Calculated properties

At the DFT (PBEsol) level, In2O3 in C2/m, No. 12 shows a cell volume per atom of 12 Å3/atom. Experimentally, In2O3 (R-3c) has a volume of 12.61 Å³/atom (diffraction).

At the SevenNet-l3i5 (machine-learned potential) level, Ca2ScNbO6 in P4/mmm shows a cell volume per atom of 13 Å3/atom.

At the PET-OMAD-S (machine-learned potential) level, WSeO6 in P4mm shows a cell volume per atom of 13 Å3/atom.

According to PET-OMAD-S (machine-learned potential), AgGaSeTe in P4/mmm has a cell volume per atom of 22 Å3/atom.

At the PBE+D3(BJ) level, Si4C3Ge in P-4m2, No. 115 shows a cell volume per atom of 12 Å3/atom.

At the DFT-LDA level, Cs4PbSnSe6 in Cm shows a cell volume per atom of 37 Å3/atom.

At the Stillinger-Weber (force field) level, Cd5ZnSSe5 in Cm (+1.2% uniaxial strain along [010]) shows a cell volume per atom of 26 Å3/atom.

At the DFT (PBE) level, ordered Si0.5Ge0.4Sn0.1 in R3m, No. 160 (+1.6% (0001) biaxial strain) shows a cell volume per atom of 24 Å3/atom.

At the SCAN level, TlGaBi2 in P4/mmm, No. 123 shows a cell volume per atom of 29 Å3/atom.

According to DFT (PBE), Hf4Zr2C3N3 in Cm, No. 8 has a cell volume per atom of 12 Å3/atom.

At the SevenNet-0 (machine-learned potential) level, Ge2ZrTiO6 in P4/mmm, No. 123 (pressurized to 8 GPa) shows a cell volume per atom of 13 Å3/atom.

At the DFT (PBEsol) level, SnSi2CGe2 in Imm2, No. 44 shows a cell volume per atom of 19 Å3/atom.

At the MACE-MPA-0 (machine-learned potential) level, Au3Ge in Fm-3m (at 15 GPa) shows a cell volume per atom of 17 Å3/atom.

According to PET-MAD-S 1.6 (machine-learned potential), W3GeSi5 in Fmm2, No. 42 (pressurized to 4 GPa) has a cell volume per atom of 13 Å3/atom.

At the DFT (PBE) level, CdCuO2 in P2_1/m, No. 11 shows a cell volume per atom of 14 Å3/atom.

At the PET-MAD-S 1.6 (machine-learned potential) level, Ta5TiC6 in C2/m, No. 12 shows a cell volume per atom of 11 Å3/atom.

According to RPBE, GeZn2O3 in Cm has a cell volume per atom of 14 Å3/atom.

At the GFN1-xTB (tight binding) level, ordered W0.5Mo0.5S2 in P-6m2, No. 187 (-1% (0001) biaxial strain) (remark: doubtful: it relaxed to a cell whose proportions differ from the given one's by over 8%) shows a cell volume per atom of 17 Å3/atom.

At the DFT (PBE) level, Rb4PtPdF12 in R-3m, No. 166 (pressurized to 1.5 GPa) shows a cell volume per atom of 17 Å3/atom.

At the PET-OMat-S (machine-learned potential) level, NiSnP2O8 in C2/m, No. 12 shows a cell volume per atom of 12 Å3/atom.

At the MACE-MPA-0+D3(BJ) (machine-learned potential) level, Sn3S2Se4 in C2/m shows a cell volume per atom of 24 Å3/atom.

At the PET-OMat-S (machine-learned potential) level, rutile TiO2 in P4_2/mnm, No. 136 (pressurized to 6 GPa) shows a cell volume per atom of 10 Å3/atom. Experimentally, TiO2 (P42/mnm) at ambient pressure has a volume of 10.41 Å³/atom (diffraction).

According to PET-OMat-S (machine-learned potential), ordered HgS0.5Se0.5 in P3m1, No. 156 has a cell volume per atom of 29 Å3/atom.

At the DFT (PBE) level, GaBP2 in R3m, No. 160 (-2% (0001) biaxial strain) shows a cell volume per atom of 16 Å3/atom.